{"compound": "InSr₃O", "space_group": "Pm-3m, #221", "method": "GGA-PBE", "total magnetic moment per atom [Bohr magnetons per atom]": 0.00}
{"compound": "Al₃Li₃Te₂O₁₂", "space_group": "R3, #146", "method": "r²SCAN", "cell volume per atom [A^3/atom]": 9.4}
{"compound": "VCsN₂", "space_group": "Fd-3m, #227", "method": "r²SCAN+rVV10, at 300 K with vibrations", "vibrationally corrected r²SCAN volume at room temperature [A^3/atom]": 17.91}
{"compound": "RbAlTi2O6", "space_group": "Cmcm", "method": "r²SCAN+rVV10", "calculated E_g [eV]": 3.57}
{"compound": "In3SbSeS2", "space_group": "P3m1", "method": "HSE", "calculated E_g [eV]": 0.21}
{"compound": "TlAgF6", "space_group": "P21/c", "method": "r²SCAN", "cell volume per atom [A^3/atom]": 14.2}
{"compound": "Hf₃N₄", "space_group": "R-3, #148", "system": "no spin", "method": "GGA-PBE", "cell volume per atom [A^3/atom]": 17.7, "experiment": "Hf3N4 (I-43d): volume 10.75 Å³/atom (diffraction)"}
{"compound": "V₂NaF₅", "space_group": "Imm2, #44", "method": "r²SCAN+U", "cell volume per atom [A^3/atom]": 12.5}
{"compound": "CdMn3S4", "space_group": "Pmn21", "method": "r²SCAN", "E_form [eV per atom]": -1.03}
{"compound": "CuBiS₂", "space_group": "P3m1, #156", "method": "r²SCAN", "E_form [eV per atom]": -0.34, "experiment": "CuBiS2 (Pnma): formation enthalpy -0.3581 eV/atom (298 K, EMF)"}
{"compound": "RbNi3O6", "space_group": "C2/m", "method": "r²SCAN+rVV10", "E_form [eV per atom]": -1.23}
{"compound": "GaIrSc", "space_group": "P-62m, #189", "method": "r²SCAN", "bulk elastic modulus [GPa]": 148}
{"compound": "Co₃CrO₈H₄", "space_group": "P2₁2₁2₁, #19", "method": "r²SCAN", "max. atomic moment [μB]": 2.34, "volume magnetization μ_0M [T]": 0.00, "energetic preference for ferromagnetism over the lowest-lying alternative ordering [meV per magnetic atom]": -6}
{"compound": "NiLiK₂H₆", "space_group": "Fm-3m, #225", "method": "GGA-PBE", "cell volume per atom [A^3/atom]": 11.8}
{"compound": "Ru₂CaO₆", "space_group": "Pmn2₁, #31", "method": "r²SCAN", "calculated minimum direct energy gap [eV]": 0.39}
{"compound": "Ta₂CaO₆", "space_group": "P-31m, #162", "method": "GGA-PBE", "total magnetic moment per atom [Bohr magnetons per atom]": 0.00}
{"compound": "Al₄ZrC₄", "space_group": "P-3m1, #164", "method": "r²SCAN", "cell volume per atom [A^3/atom]": 11.8}
{"compound": "Tl₇Cs₂I₉", "space_group": "C2/m, #12", "method": "GGA-PBE", "total magnetic moment per atom [Bohr magnetons per atom]": 0.00}
{"compound": "Sr₂BaBN₃", "space_group": "P4/mmm, #123", "method": "r²SCAN", "total magnetic moment per atom [Bohr magnetons per atom]": 0.00}
{"compound": "MoAl2", "space_group": "P6222", "method": "r²SCAN", "E_form [eV per atom]": -0.17}
{"compound": "Cr₂CaSrP₂", "space_group": "P4mm, #99", "method": "r²SCAN", "theoretical density [g/cc]": 3.95, "decomposition energy (negative if stable) [meV/atom]": 62, "cohesive energy [eV per atom]": 3.75, "DOS(E_F) [per eV per atom]": 0.08}
{"compound": "Au₂CuCsTe₂", "space_group": "Cccm, #66", "method": "r²SCAN", "theoretical density [g/cc]": 7.67, "decomposition energy (negative if stable) [meV/atom]": 54, "cohesive energy [eV per atom]": 3.07}
{"compound": "claudetite (As₂O₃)", "method": "r²SCAN+rVV10, harmonic", "softest optical mode frequency at the Γ point (r2SCAN, negative for an unstable mode) [1/cm]": 33, "highest Γ-point phonon frequency without LO-TO splitting (r2SCAN) [1/cm]": 854, "ω_min at cell-doubling q-points (r2SCAN, negative if imaginary) [1/cm]": 22, "wavenumber of the largest imaginary mode at the r²SCAN level (written as negative, 0 if absent) [1/cm]": 0, "maximum phonon frequency (r2SCAN) [1/cm]": 857, "mean vibrational frequency from the r²SCAN functional [1/cm]": 355, "experiment": "highest zone-centre phonon 814 cm⁻¹ (Raman)"}
{"compound": "YCrFeGe2", "space_group": "I-4m2", "method": "r²SCAN", "max. atomic moment [μB]": 2.43, "volume magnetization μ_0M [T]": 0.00, "abs(P(E_F)) [%]": 0.0, "energetic preference for ferromagnetism over the lowest-lying alternative ordering [meV per magnetic atom]": -30}
{"compound": "Ag₂Rb₂GeS₄", "space_group": "Fddd, #70", "method": "r²SCAN+rVV10", "E_form [eV per atom]": -0.80}
{"compound": "FeGd₂C₂Br", "space_group": "Amm2, #38", "method": "GGA-PBE", "theoretical density [g/cc]": 7.14, "decomposition energy (negative if stable) [meV/atom]": 24, "cohesive energy [eV per atom]": 5.55, "DOS(E_F) [per eV per atom]": 0.11}
{"compound": "TiFe₂O₄", "space_group": "C2/m, #12", "method": "r²SCAN+U", "cell volume per atom [A^3/atom]": 11.4, "experiment": "TiFe2O4 (Fd-3m): volume 11.14 Å³/atom (diffraction)"}
{"compound": "Zn3Sn3As2P4", "space_group": "Cm", "method": "r²SCAN", "E_form [eV per atom]": -0.21}
{"compound": "RuWBr6", "space_group": "P-31m", "method": "r²SCAN+U+rVV10", "E_form [eV per atom]": -0.52}
{"compound": "AgBaP", "space_group": "P6₃/mmc, #194", "method": "a fit to the RPA's screening (on r²SCAN's bands)", "range-separation parameter of the model dielectric function [Å⁻¹]": 1.25}
{"compound": "UON", "space_group": "P4₂/mmc, #131", "method": "r²SCAN", "E_form [eV per atom]": -2.60}
{"compound": "V₄Cu₃LiO₁₂", "space_group": "R3, #146", "method": "r²SCAN", "theoretical density [g/cc]": 5.04, "decomposition energy (negative if stable) [meV/atom]": 3, "cohesive energy [eV per atom]": 5.37}